| compound | space group | system | functional | volume [Å³/atom] | expt. |
|---|---|---|---|---|---|
| Rb5AgSOTe | P4mm | - | PBEsol | 39.2 | - |
| Al2Te2BrI | Cm | - | rVV10 | 34.7 | - |
| ordered Mg0.75Zn0.25O | P-6m2, #187 | (0001)-plane biaxial strain: +1.5% | PET-OMat-S (machine-learned potential) | 11.7 | - |
| Ti2Sn | P63/mmc, #194 | - | r²SCAN | 18.1 | volume 17.81 Å³/atom (diffraction) |
| TiPdNiAu | I-4m2 | - | EAM (force field) | 15.4 | - |
| WNi6Sn | P4/mmm, #123 | - | r²SCAN | 12.1 | - |
| MgCu2Ga | Fm-3m, #225 | - | PET-OMAD-S (machine-learned potential) | 13.7 | - |
| SrNiSi2 | R-3m, #166 | - | HSE06 | 19.0 | - |
| Co3Si | P63/mmc, #194 | - | GFN1-xTB (tight binding) | 10.5 | - |
| Ir2SbAsSe2 | P21 | -0.75% uniaxial strain along [001] | PET-OMAD-S (machine-learned potential) | 18.5 | - |
| BeZnSi2Bi4 | I-4, #82 | - | r²SCAN+SOC | 29.0 | - |
| Sc2NiAl8 | P4/mmm, #123 | - | MACE-MPA-0 (machine-learned potential) | 16.6 | - |
| GaAl2BSb4 | Pmm2 | - | WC | 25.8 | - |
| BaAgGa3 | I4mm, #107 | (001)-plane biaxial strain: +2.4% | HSE06 | 23.9 | - |
| Pd4Se | P-421c, #114 | +3.6% uniaxial deformation along [001] | r²SCAN | 15.9 | - |
| ordered ZnS0.5Se0.5 | I-42d, #122 | - | r²SCAN | 21.1 | - |
| AgCu4 | I4/m | - | r²SCAN | 12.6 | - |
| chalcopyrite silver aluminum telluride | - | (110)-plane biaxial strain: -1.6% | PBEsol | 29.4 | unstrained AgAlTe2 (I-42d): volume 29.31 Å³/atom (diffraction) |
| Zr3Si4C7 | R3m, #160 | - | HSE06 | 12.8 | - |
| InGaAlN3 | P3m1, #156 | - | PBEsol | 12.4 | - |
| In2Ga2BNP4 | Cm, #8 | - | PBEsol | 18.0 | - |
| Ag2CdGeS4 | I-42m, #121 | -2% uniaxial deformation along [100] | PET-OMat-S (machine-learned potential) | 23.5 | - |
| SrMg2PtSn | Fmm2, #42 | - | N12 | 24.0 | - |
| wurtzite InAs | P63mc | -3% biaxial strain in the (0001) plane | PET-OMAD-S (machine-learned potential) | 27.1 | unstrained InAs (F-43m): volume 27.79 Å³/atom (diffraction) |
| NaInTe2 | P-4m2, #115 | - | r²SCAN | 38.2 | NaInTe2 (I4/mcm): volume 31.53 Å³/atom (diffraction) |
| CuPt-ordered Ga0.5Al0.5As | - | under an applied pressure of 2 GPa | PBEsol | 22.2 | - |
| NbPt2 | Immm, #71 | +3% uniaxial deformation along [010] | r²SCAN | 15.9 | unstrained NbPt2 (Immm): volume 15.60 Å³/atom (diffraction) |
| IrCu2Al | I4/mmm | - | PBEsol | 12.7 | - |
| TiSTe | P-3m1, #164 | (0001)-plane biaxial strain: -4.5% | r²SCAN+rVV10 | 21.4 | - |
| La2BiO2 | I4/mmm | - | PBEsol | 22.9 | - |
| BaCaSnO4 | Cmcm, #63 | - | rigid-ion Morse (force field) | 15.1 | - |
| Ag2BiGaSe4 | I-4 | - | PBEsol | 27.4 | - |